Simulation summary

orthorhombic CrCo2B4 [Immm]
functional: r2SCAN meta-GGA
unit cell dimension a: 2.911 Å
unit-cell edge length b: 2.954 Å
c-axis lattice parameter: 12.23 Å
density ρ: 6.730 g/cc
mean nearest-neighbour distance: 1.893 Å

tetragonal Ir5Ag [P4/mmm]
functional: HSE06 hybrid DFT
remark: doubtful: it includes the strain energy of another functional's geometry
heat of formation: 0.17 eV per atom

orthorhombic Cd3ZnS2Te2 [Pmm2]
functional: PBE0
theoretical energy band gap: 2.18 eV

hexagonal BN [P-6m2], +3% uniaxial strain along [1-100]
functional: HSE06 hybrid DFT
theoretical minimum direct band gap: 5.714 eV
expt.: BN (hexagonal (layered), P63/mmc): smallest direct gap = 6.42 eV (film, 300 K, photocurrent excitation spectroscopy)

monoclinic Li2CdSiS2Se2 [Pc]
functional: HSE06 hybrid DFT
theoretical energy band gap: 3.08 eV

NaSbO3 [Cmcm]
functional: DFT (PBEsol)
remark: without LO-TO splitting
ω_max(Γ): 804 1/cm

orthorhombic Mn2Ni4PtPd [Pmmm], +0.75% biaxial strain in the (001) plane
functional: HSE06 hybrid DFT
D(E) averaged from about 0.2 eV below to about 0.2 eV above EF: 0.306 states/eV per atom
spin polarization near the Fermi level: -13.28 %
largest atomic spin magnetic moment: 4.232 Bohr magnetons
strain-induced change in total energy: 0.320 meV per atom
mean in-plane stress (negative in compression): -0.698 GPa

monoclinic Ru3Ni2Al5 [P2/m], -0.75% biaxial strain in the (001) plane
functional: DFT (PBEsol)
cell volume per atom: 12.5 A^3/atom

orthorhombic Nb2PtPd3 [Pmm2]
functional: r2SCAN meta-GGA
unit cell dimension a: 2.825 Å
unit-cell edge length b: 3.938 Å
c-axis lattice parameter: 8.445 Å
density ρ: 12.38 g/cc
mean nearest-neighbour distance: 2.788 Å
shortest Pt–neighbor distance in the first coordination shell: 2.789 Å

CO2 [Pa-3]
functional: SevenNet-l3i5+D3(BJ) (machine-learned potential)
cell volume per atom: 14.2 A^3/atom
expt.: volume = 14.82 Å³/atom (150 K, diffraction)

Ta3Ti2W3 [Immm]
functional: DFT (PBEsol)
cell volume per atom: 16.5 A^3/atom

monoclinic PdFe2Te4 [C2/m], spins up-up-down-down
functional: DFT (PBEsol)
magnetic moment: 0.00 μ_B/atom

monoclinic HfZrTi2O8 [Pm]
functional: HSE06 hybrid DFT
theoretical energy band gap: 4.74 eV

hexagonal Sc3Hf3MnTeSe [P-6], spins alternating (10-10) planes
functional: r2SCAN meta-GGA
remark: doubtful: it includes the strain energy of another functional's geometry
ΔE vs. FM start: 72.83 meV per Mn atom

monoclinic Ge3Si2C [Cm], +2% biaxial strain in the (001) plane, other dimensions held
functional: r2SCAN meta-GGA
D(E) averaged from about 0.2 eV below to about 0.2 eV above EF: 0.057 states/eV per atom
strain-induced change in total energy: 10.38 meV per atom
mean in-plane stress (negative in compression): 4.631 GPa

VFeIr2 [Pmmm]
functional: r2SCAN meta-GGA
remark: doubtful
D(E) averaged from about 0.2 eV below to about 0.2 eV above EF: 0.734 states/eV per atom
average Fermi velocity: 3.847 10⁵ m/s
spin polarization near the Fermi level: -51.40 %
G_VRH: 119.1 GPa
Young's modulus E in the Hill approximation: 310.0 GPa
largest atomic spin magnetic moment: 3.195 Bohr magnetons

monoclinic La5ScSb6 [C2/m]
functional: PET-MAD-S 1.6 (machine-learned potential)
G_VRH: 27.75 GPa
Young's modulus E in the Hill approximation: 70.13 GPa
isotropic Poisson ratio (VRH): 0.264
polycrystalline longitudinal sound velocity: 3.772 km s⁻¹
transverse acoustic velocity vT in polycrystalline form: 2.137 km s⁻¹
θD from elastic constants: 219.5 K

tetragonal VCu8 [I4/mmm]
functional: PET-OMat-S (machine-learned potential)
remark: not the ground state
cell volume per atom: 12.2 A^3/atom

monoclinic Ga5AlP2Sb4 [C2], -2.4% biaxial strain in the (001) plane, other dimensions held
functional: OFR2
theoretical energy band gap: 0.82 eV

Cu2Sb-type MnAlGe [P4/nmm], -0.75% biaxial strain in the (001) plane
functional: HSE06 hybrid DFT
theoretical energy band gap: 0.00 eV
expt.: unstrained MnAlGe (P4/nmm): band gap = 0 eV (metallic, no gap)

tetragonal Pd5Cu3 [P4/mmm]
functional: DFT (PBEsol)
D(E) averaged from about 0.2 eV below to about 0.2 eV above EF: 1.107 states/eV per atom

tetragonal HfTa4MoSi4 [P4/m]
functional: TPSS
D(E) averaged from about 0.2 eV below to about 0.2 eV above EF: 0.590 states/eV per atom

orthorhombic Sr2Pd2Al [Fdd2]
functional: r2SCAN meta-GGA
D(E) averaged from about 0.2 eV below to about 0.2 eV above EF: 0.513 states/eV per atom

rhombohedral Sc3Fe2Cu6Ni [R-3m]
functional: PET-OMat-S (machine-learned potential)
remark: without LO-TO splitting
ω_max(Γ): 324 1/cm